Simulation summary

At the HISS level, Hg1 Pb3 S3 Se1 in R3m shows a calculated minimum direct band gap of 1.187 eV and a harmonic average of the effective mass of holes over crystal directions of 0.431 m_0.
According to PET-OMat-S (machine-learned potential), TiRh2Al3 in P4/mmm (+1.5% biaxial strain in the (001) plane) has a min. optical phonon freq. at Γ (imag. as negative) of 104.8 cm-1.
According to HSE06, Nb₅Mn intermetallic in Cmmm has an E_form of 0.26 eV per atom.
According to MACE-MPA-0 (machine-learned potential), Hf2NbC3 in P-3m1 has a B0 of 295 GPa.
According to r²SCAN, the indium gold antimonide InAu₂Sb in Pm has a unit cell dimension a of 4.145 Å, a b-axis lattice constant of 3.954 Å, a cell parameter along the c axis of 5.560 Å, a mass density of 11.81 g/cc, an average nearest-neighbor distance of 2.798 Å and a conventional-cell β of 103.4 degrees.
At the HSE06 level, the francium potassium bromide FrK₄Br₅ in Immm (+3.6% uniaxial strain along [010]) shows a calculated bandgap energy of 5.24 eV.
At the PBEsol+SOC level, the titanium molybdenum nitride Ti₅MoN₆ in P6̄2m shows a magnetic moment per atom of 0.18 Bohr magnetons per atom.
According to TPSSh, the titanium oxide TiO₂ in C2/m (on the lattice of HfO2) has a calculated bandgap energy of 2.89 eV. In experiments on unstrained TiO2 (phase not stated), the band gap is 3.1 eV (approximate).
At the PBEsol level, Cu3 S3 Te1 V1 in R3m shows a conduction-band effective mass of 1.55 m_0.
At the HSE06 level, SnGe5 in P3m1 (at 4.5 GPa) (remark: doubtful) shows a calculated bandgap energy of 0.21 eV.
At the LDA level, La2 O1 Se2 in Ibam shows a min. optical phonon freq. at Γ (imag. as negative) of 83.94 cm-1.
According to r²SCAN, Be2 S3 Se1 Zn2 in C2 has an E_form of -1.04 eV per atom.
At the HSEsol level, Ba2H2BrI in P4mm shows an average volume per atom of 26.3 Å^3/atom.
At the MACE-MPA-0 (machine-learned potential) level, Li5PO in P4/mmm (remark: doubtful: the cell is unstable against strain in DFT) shows a single-crystal elastic constant C11 of 83.53 GPa, a single-crystal elastic constant C12 of 40.41 GPa, a single-crystal elastic constant C13 of 41.81 GPa, a single-crystal elastic constant C33 of 104.8 GPa and a single-crystal elastic constant C44 of -30.45 GPa.
According to PBEsol, In5AlAs6 in P3m1 (-1.5% uniaxial strain along [1-100]) has a ΔE vs. the undeformed cell of 1.269 meV/atom and a tension-positive uniaxial stress of -1.049 GPa.
At the r²SCAN level, HfNi5Al4 in P4/mmm shows a ρab (phonon-limited, 300 K) of 10.80 uOhm cm, a c-axis resistivity due to electron-phonon scattering at 300 K of 16.15 uOhm cm, an electron-phonon coupling constant λ of 0.452 and a mean free path of electrons at 300 K of 9.228 nm.
According to LDA, Cd1 Ge2 I6 in C2/m has a calculated bandgap energy of 1.76 eV.
At the LDA level, HfIr2Zn in Fm-3m shows an average volume per atom of 14.8 Å^3/atom.
At the OFR2 level, HfIr₂ intermetallic in Cmmm (remark: doubtful: it includes the strain energy of another functional's geometry) shows an E_form of -0.90 eV per atom.
According to HSE06+D3(BJ), the tantalum selenide TaSe₂ in R3̄m (+1% biaxial strain in the (0001) plane) has a calculated bandgap energy of 0.00 eV. In the lab, unstrained TaSe2 (P63/mmc) shows a band gap of 0 eV (a metal, no gap).
According to LDA, the indium gallium aluminum antimonide InGa₄AlSb₆ in P3m1 has an average volume per atom of 28.9 Å^3/atom.
At the r²SCAN level, the silver tantalum oxide AgTaO₃ in R3̄ shows a min. optical phonon freq. at Γ (imag. as negative) of 74.31 cm-1, a lattice thermal conductivity (κxx + κyy + κzz)/3 at 300 K of 2.065 W/m-K, a κL perpendicular to c at 300 K of 2.567 W/m-K, a lattice thermal conductivity κL along c at 300 K of 1.061 W/m-K and an average lattice thermal conductivity of the isotopically pure crystal at 300 K of 2.067 W/m-K.
At the r²SCAN+D3(BJ) level, Cl1 Cs1 H1 O1 Rb1 in P1 (remark: without LO-TO splitting) shows a highest phonon wavenumber at q = 0 (without LO–TO splitting) of 3773 cm-1.
According to PBEsol, Ge1 Si1 Ta2 Y2 in P4mm has an electrical resistivity at 300 K of 65.7 uOhm cm.
According to r²SCAN, TiIr₅ intermetallic in Cmmm has an average volume per atom of 14.3 Å^3/atom.
According to r²SCAN, CdHg4S4Se in R3m (remark: without LO-TO splitting) has a highest phonon wavenumber at q = 0 (without LO–TO splitting) of 283 cm-1.
According to r²SCAN+D3(BJ)-ATM, the francium yttrium oxide FrYO₂ in P6₃/mmc has a min. optical phonon freq. at Γ (imag. as negative) of 34.24 cm-1, an average high-frequency dielectric constant of 4.040, a zero-frequency electronic refractive index (directional average) of 2.010 and a ne − no of -0.064.
At the HSE06 level, As1 In4 P3 in Pm3̄m (+1% uniaxial strain along [110]) (remark: without LO-TO splitting) shows a highest phonon wavenumber at q = 0 (without LO–TO splitting) of 260 cm-1.
According to HSE06, the zinc tungsten oxide ZnWO₄ in P2/c (remark: without LO-TO splitting) has a highest phonon wavenumber at q = 0 (without LO–TO splitting) of 927 cm-1. When it is measured, the highest zone-centre phonon is 906 cm⁻¹ (Raman spectroscopy).
According to PET-OMat-S (machine-learned potential), CoPdNi4 in Cmmm (+1.5% biaxial strain in the (001) plane) has a min. optical phonon freq. at Γ (imag. as negative) of 133.5 cm-1.
At the r²SCAN+rVV10 level, Co1 Ge2 Ni1 Si2 in R3̄m shows a N(E) within ~0.2 eV of EF of 0.179 states/eV per atom.
At the r²SCAN+rVV10 level, Ge1 Sb2 Te4 in R3m (-1% biaxial strain in the (0001) plane) shows an average volume per atom of 31.1 Å^3/atom.